First-principles data

Crystal  Space group  Case  measured  Method  Remark  Result
ZrSe3  P21/m  -2% uniaxial strain along [010]  unstrained ZrSe3 (monoclinic quasi-1D ZrSe3, P21/m): highest zone-centre phonon 300 cm⁻¹ (Raman scattering)  rVV10  without LO-TO splitting  highest phonon wavenumber at q = 0 (without LO–TO splitting) 274 cm-1
rhombohedral ordered In0.4Ga0.6P0.4Sb0.6  R3m  -  -  DFT (PBEsol)  -  lowest zone-centre optic mode frequency (negative when imaginary) 28.86 cm-1; directionally averaged lattice thermal conductivity κL at 300 K 7.500 W/(m·K); lattice thermal conductivity κ⊥ (normal to c) at 300 K 8.931 W/(m·K); lattice thermal conductivity (κxx + κyy + κzz)/3 at 300 K with one isotope per element 7.571 W/(m·K)
Nb3VZn2C2  P3m1  -  -  WC  -  mean density of states in a window of roughly ±0.2 eV centred on EF 0.469 states/eV per atom
CdHg2ZnTeS3  Amm2  +6.75% shear strain between [010] and [001]  -  r2SCAN+D3(BJ)  -  strain energy per atom 10.08 meV per atom; shear stress 1.846 GPa
rhombohedral Sr2Ir3Ag  R-3m  -  -  vdW-DF-cx  -  average volume per atom 20 A^3/atom
tetragonal Sc6YN7  I4/mmm  -  -  N12  -  mean density of states in a window of roughly ±0.4 eV centred on EF 0.047 states/eV per atom
cubic PtGaGe  F-43m  -  -  r2SCAN meta-GGA  -  room-temperature resistivity 15 micro-ohm cm
monoclinic ordered Cd0.5Zn0.5Se0.75Te0.25  Pm  -  -  Stillinger-Weber (force field)  -  average volume per atom 27 A^3/atom
tetragonal CaRu2P2  I4/mmm  using the CaCo2P2 cell parameters  -  HSE06 hybrid DFT  -  computed energy gap 0.0 eV
tetragonal Sc2TiSiC  P4/mmm  -  -  DFT-LDA  -  mean density of states in a window of roughly ±0.2 eV centred on EF 0.671 states/eV per atom
HgGeCl6  R-3  -  -  DFT (PBEsol)  doubtful: two programs disagree under PBEsol  polycrystalline transverse sound velocity 1.115 km/s; elastic Debye temperature θD 131.7 K
La3YRh4  Cm  -  -  N12  -  mean density of states in a window of roughly ±0.4 eV centred on EF 0.518 states/eV per atom; mixing energy relative to LaRh and YRh in the Cmcm structure 3.905 meV per atom
hexagonal ScV2B6  P6/mmm  -  -  r2SCAN meta-GGA  -  cell length a 5.239 Å; c-axis lattice parameter 3.181 Å; theoretical density 4.649 g/cm3; mean nearest-neighbour (NN) spacing 1.920 Å
monoclinic ZnN2  C2/m  -  -  r2SCAN+rVV10  -  E_form 0.2 eV/atom
KSe4S4  I-4  -  -  DFT-LDA  doubtful: it includes the strain energy of another functional's geometry  E_form -0.1 eV/atom
trigonal Hf3S3Se2Te  P3m1  -  -  RPA@r2SCAN  doubtful: it includes the strain energy of another functional's geometry  E_form -1.5 eV/atom